Simulation summary

Task: estimate the r2SCAN+D4 result for CdZn3Se2Te2 (Pm).
Answer: calculated band gap E_g 1.13 eV

Task: estimate the revPBE result for zirconium titanium vanadium silicide (ZrTi2VSi4) (Pmmm).
Answer: DOS near E_F (about ±0.2 eV) 0.596 states/eV per atom

Task: estimate the DFT-PBEsol result for cadmium zinc sulfide (CdZnS2) (P3m1) ((0001)-plane biaxial strain: +0.5%).
Answer: effective mass of electrons 0.14 m₀

Q: What does MS2 give for Sb (Im-3m)?
A: The average volume per atom is 25.4 Å^3/atom.
Experimentally, Sb (R-3m) has a volume of 30.14 Å³/atom (diffraction).